Calculated properties

Mg2STe in P4/mmm, at 8 GPa | GW (G0W0 from PBE) | calculated VBM–CBM gap 2.05 eV
TiV3O8 in Cmmm | PBE | electronic DOS in a window of about ±0.4 eV centered on the Fermi energy 0.480 states/eV per atom | near-E<sub>F</sub> spin polarization 89.03 % | largest local spin magnetic moment μ<sub>spin</sub> 1.020 Bohr magnetons
tetragonal IrO<sub>4</sub>Ti in I-4m2, uniaxially strained by -1% along [110] | PBE | electronic DOS in a window of about ±0.2 eV centered on the Fermi energy 0.590 states/eV per atom | energy difference ΔE with respect to the unstrained lattice 0.517 meV/atom | σ (uniaxial, tension positive) -1.402 GPa
tetragonal CCrNNb in P4/mmm | MACE-MPA-0 (machine-learned potential) (remark: not the ground state) | isotropic shear modulus μ (Hill approximation) 107.6 GPa | Hill-averaged Young's modulus 275.6 GPa | C<sub>11</sub> 336.2 GPa | C<sub>12</sub> 166.5 GPa | C<sub>13</sub> 106.0 GPa | C<sub>33</sub> 460.4 GPa
trigonal ordered In<sub>0.5</sub>Ga<sub>0.5</sub>S<sub>0.25</sub>Se<sub>0.75</sub> in P3m1, uniaxially strained by -3% along [11-20] | HSE06 | calculated VBM–CBM gap 1.45 eV
YInSi2O7 in C2 | PBE | effective mass of electrons 0.47 m_0
monoclinic AgAl<sub>3</sub>Li<sub>2</sub>O<sub>6</sub> in C2/m, biaxial ε<sub>∥</sub> = -2.4%, (001) plane | MACE-MPA-0 (machine-learned potential) | energy difference ΔE with respect to the unstrained lattice 9.127 meV/atom | average in-plane stress (σ<sub>xx</sub> + σ<sub>yy</sub>)/2 (tensile > 0) -6.646 GPa
CdSiSbCl in P3m1 | rev-vdW-DF2 | electronic DOS in a window of about ±0.2 eV centered on the Fermi energy 0.516 states/eV per atom
tetragonal CuRh<sub>2</sub> in I4/mcm | r²SCAN | electronic DOS in a window of about ±0.2 eV centered on the Fermi energy 0.897 states/eV per atom | near-E<sub>F</sub> spin polarization -54.23 % | largest local spin magnetic moment μ<sub>spin</sub> 1.138 Bohr magnetons
monoclinic ordered Sc<sub>0.6</sub>Al<sub>0.4</sub>N in C2/m, biaxial ε<sub>∥</sub> = -1.5%, (100) plane | PET-MAD-S 1.6 (machine-learned potential) | mean atomic volume 9.9 Å³ per atom
monoclinic Al<sub>5</sub>In<sub>2</sub>P<sub>2</sub>Sb<sub>5</sub> in Cm | PET-OMat-S (machine-learned potential) | E<sub>form</sub> -0.20 eV atom⁻¹
wurtzite CdTe in P6<sub>3</sub>mc, uniaxially strained by -0.5% along [1-100] | LDA | hole effective mass m<sub>h</sub>* harmonically averaged over directions 0.155 m_0 | energy difference ΔE with respect to the unstrained lattice 0.108 meV/atom | σ (uniaxial, tension positive) -0.204 GPa [lab value: unstrained CdTe (zincblende, F-43m): hole mass = 0.63 m_e (300 K)]
HfCo2NiSi4 in Pm, on the lattice of HfCo2PdSi4 | r²SCAN | electronic DOS in a window of about ±0.2 eV centered on the Fermi energy 0.372 states/eV per atom | near-E<sub>F</sub> spin polarization -12.96 % | largest local spin magnetic moment μ<sub>spin</sub> 0.569 Bohr magnetons
tetragonal LaO<sub>2</sub>STi in P4/mmm | PBE | E<sub>form</sub> -2.53 eV atom⁻¹
ideal β-cristobalite O<sub>2</sub>Si | Tersoff (force field) | minimum optical phonon frequency ω<sub>min</sub> at the Γ point (imaginary modes negative) -265.3 1/cm
Ti3Mo3Si5 in Cm | PBEsol | mean atomic volume 16.8 Å³ per atom
tetragonal HfN<sub>3</sub>NbTi in I4mm | PBE | electronic DOS in a window of about ±0.2 eV centered on the Fermi energy 0.356 states/eV per atom
hexagonal GaN, external pressure of 3 GPa | PBE | relative volume change -1.681 %
beta-Ga2O3 in C2/m, +2% uniaxial strain along [010] | GFN1-xTB (tight binding) | energy difference ΔE with respect to the unstrained lattice 2.045 meV/atom | σ (uniaxial, tension positive) 2.874 GPa
trigonal C<sub>6</sub>GeSi<sub>5</sub> in P3m1, lattice parameters set to SnSi<sub>5</sub>C<sub>6</sub> values | optB86b-vdW | calculated minimum direct energy gap 3.139 eV
trigonal AlIn<sub>2</sub>P<sub>3</sub> in P3m1 | PBEsol | mean atomic volume 23.6 Å³ per atom
orthorhombic AgO<sub>4</sub>Rb<sub>2</sub>V in Cmc2<sub>1</sub> | PBE+U | largest local spin magnetic moment μ<sub>spin</sub> 0.000 Bohr magnetons
monoclinic ordered Sn<sub>0.5</sub>Si<sub>0.5</sub>O<sub>2</sub> in C2, external pressure of 4 GPa | HSE06@PBE | calculated minimum direct energy gap 4.684 eV
cubic AgAu<sub>2</sub>Pd in F-43m | EAM (force field) (remark: doubtful: the cell is unstable against strain in DFT) | C<sub>11</sub> 138.0 GPa | C<sub>12</sub> 150.0 GPa | C<sub>44</sub> 63.75 GPa
Hf2CN in R-3m, +1% uniaxial strain along [0001] | vdW-DF-cx | electronic DOS in a window of about ±0.2 eV centered on the Fermi energy 0.221 states/eV per atom | average v<sub>F</sub> 9.263 10⁵ m/s
cubic CaO<sub>6</sub>TaV in F-43m | PBEsol | mean atomic volume 12.2 Å³ per atom
WMo7N8 in P3m1, +1% biaxial strain in the (0001) plane | r²SCAN | out-of-plane strain normal to (0001) -0.613 %
zircon-type YAsO4 in I41/amd | HSE06@PBE | calculated VBM–CBM gap 6.01 eV
spinel ZnIn2O4 in Fd-3m, -2.4% uniaxial strain along [001] | PET-MAD-S 1.6 (machine-learned potential) | mean atomic volume 12.6 Å³ per atom
Ga5AlP6 in P3m1 | PBEsol | E<sub>form</sub> -0.43 eV atom⁻¹
bixbyite O<sub>3</sub>Sc<sub>2</sub> | PBE | mean atomic volume 12.2 Å³ per atom [lab value: volume = 11.80 Å³/atom (diffraction)]
rhombohedral Ba<sub>2</sub>LaO<sub>6</sub>Ta in R-3 | PBE | mean atomic volume 16.6 Å³ per atom